{"formula": "TaIn₂Cl₆", "sg": "I4/mmm", "xc": "r²SCAN+rVV10", "net spin moment [Bohr magnetons per atom]": 0.00}
{"formula": "IBrCl", "sg": "P21/c", "xc": "rev-vdW-DF2", "calculated band-gap energy [eV]": 1.12}
{"formula": "AgBaF₅", "sg": "I-4m2", "xc": "r²SCAN+rVV10", "volume per atom [Å3/atom]": 18.8}
{"formula": "BeSc2S4", "sg": "Fd-3m", "case": "temperature: 300, grain: 50", "xc": "DFT-r2SCAN", "largest principal value of the r2SCAN BTE lattice thermal conductivity tensor at room temperature [W m⁻¹ K⁻¹]": 9.79, "lowest directional κ_L at room temperature (r2SCAN, phonon BTE) [W m⁻¹ K⁻¹]": 9.79, "max/min LTC anisotropy at room temperature (DFT-r2SCAN + BTE)": 1.00, "lattice contribution to the thermal conductivity at room temperature (directional average, single isotope per element, r2SCAN + BTE) [W m⁻¹ K⁻¹]": 9.86, "average phonon broadening relative to mode frequency at room temperature from the BTE with the r2SCAN functional [%]": 1.0, "ratio of coherence conductivity κ_c to total lattice thermal conductivity κ_L at room temperature (BTE with the r2SCAN functional) [%]": 3}
{"formula": "Bi₂S₂IBr", "sg": "Pmm2", "xc": "DFT-r2SCAN", "electron effective mass [m₀]": 0.22}
{"formula": "TiS", "sg": "P63/mmc", "case": "compare: structure", "xc": "RPBE", "volume calculated with the RPBE functional [Å3/atom]": 15.23, "RPBE enthalpy of formation ΔH_f at 0 K [eV/atom]": -1.308, "measured": "volume 15.18 Å³/atom (diffraction), formation enthalpy -271.96 kJ/mol, or -1.4093 eV/atom (NiAs type, 298 K)"}
{"formula": "Na2PdCl4", "sg": "P4/mmm", "xc": "DFT-r2SCAN", "formation energy [eV/atom]": -1.46}
{"formula": "Tc₃B₄C", "sg": "P-6m2", "case": "wavelength: 633, thickness: 10", "xc": "DFT-r2SCAN", "C*_ab": 5, "solar absorptance of a flat surface [%]": 52, "VLT of a 10 nm film [%]": 22, "hyperbolic window width ΔE [eV]": 0.00}